First-principles data

With PBE, we obtain for TiPdSi<sub>2</sub> (space group Pmn2<sub>1</sub>) a volume of 14.6 Å³/atom.

Experimentally, unstrained Sc2O3 (Ia-3) has a volume of 11.96 Å³/atom (diffraction). With PET-OMat-S+D3(BJ) (machine-learned potential), we obtain for Sc<sub>2</sub>O<sub>3</sub> (space group R3m) (+1% strain applied along the [1-100] axis) a volume of 12.3 Å³/atom.